Computed values

Q: What does HSE06 give for GaBiTa2O8 [Cm, No. 8]?
A: The computed smallest direct gap is 4.069 eV.

Q: What does AM05 give for Mo10Si6C [P-31m] (remark: doubtful: it includes the strain energy of another functional's geometry)?
A: The energy of formation is -0.44 eV per atom.

Q: What does PET-OMat-S (machine-learned potential) give for MnPbTeO6 [P312, No. 149] (remark: not the ground state)?
A: The lowest optical phonon at the zone centre (negative if imaginary) is 74.72 cm⁻¹.

Q: What does HSE12s give for Hf4FeZn3 [P4/mmm, No. 123] (spins ferromagnetic)?
A: The net moment is 0.25 μB per atom.

Task: estimate the HSE06 result for Ba3SnF2 [Cmcm, No. 63] (at 1 GPa).
Answer: computed smallest direct gap 1.390 eV and median energy of the optical transitions 2.575 eV

Q: What does SevenNet-l3i5 (machine-learned potential) give for MoMnIrGe [F-43m, No. 216] (+2% uniaxial strain along [001], other dimensions held)?
A: The energy relative to the unstrained cell is 3.510 meV/atom and the uniaxial stress, positive in tension is 3.770 GPa.

Q: What does PBEsol give for chalcopyrite silver gallium sulfide (+3% uniaxial strain along [100])?
A: The computed band gap is 0.95 eV.
In the lab, unstrained AgGaS2 (chalcopyrite, I-42d) shows a band gap of 2.69 eV (300 K, direct).

Task: estimate the HSE06 result for C10H8Br2F2Sb2Ni [P-1, No. 2] (remark: doubtful: it includes the strain energy of another functional's geometry).
Answer: energy of formation -0.04 eV per atom

Task: estimate the PET-OMat-S (machine-learned potential) result for rhombohedral perovskite lanthanum cobaltite (+1% biaxial strain in the (0001) plane).
Answer: volume 11.7 Å³ per atom
As measured, unstrained LaCoO3 (Pm-3m) has a volume of 11.15 Å³/atom (diffraction).

Q: What does rev-vdW-DF2 give for Al3Se2S [P3m1]?
A: The energy of formation is -0.82 eV per atom.

Q: What does r2SCAN give for Cu2ZnGeSTe3 [Cm, No. 8] (+1.2% biaxial strain in the (001) plane)?
A: The lattice constant a is 8.328 Å, the lattice constant b is 8.403 Å, the lattice constant c is 7.048 Å, the density is 5.635 g/cm³, the mean distance to the nearest neighbour is 2.412 Å and the shortest distance from Cu to its first shell of neighbours is 2.280 Å.

Task: estimate the TASK result for SrBiFeZrO6 [R3] (remark: not the ground state).
Answer: largest spin moment on one atom 4.257 μB

Task: estimate the MACE-MPA-0 (machine-learned potential) result for CsAg2OCl [P4/mmm, No. 123] (remark: doubtful: it relaxed to a cell whose proportions differ from the given one's by over 8%).
Answer: bulk modulus 20 GPa

Task: estimate the PBEsol result for Mo6SnPb [Pm-3, No. 200] (-1.5% biaxial strain in the (001) plane).
Answer: density of states within about 0.2 eV of the Fermi level 0.582 states/eV per atom, energy relative to the unstrained cell 11.02 meV/atom and mean in-plane stress, positive in tension -7.277 GPa

Q: What does HSE06 give for Zn2HgS3 [P1, No. 1]?
A: The lattice constant a is 3.864 Å, the lattice constant b is 6.880 Å, the lattice constant c is 9.681 Å, the density is 5.972 g/cm³ and the mean distance to the nearest neighbour is 2.366 Å.

Q: What does DD-r²SCANH give for ZrGe2Si3N8 [Cc]?
A: The computed band gap is 5.16 eV.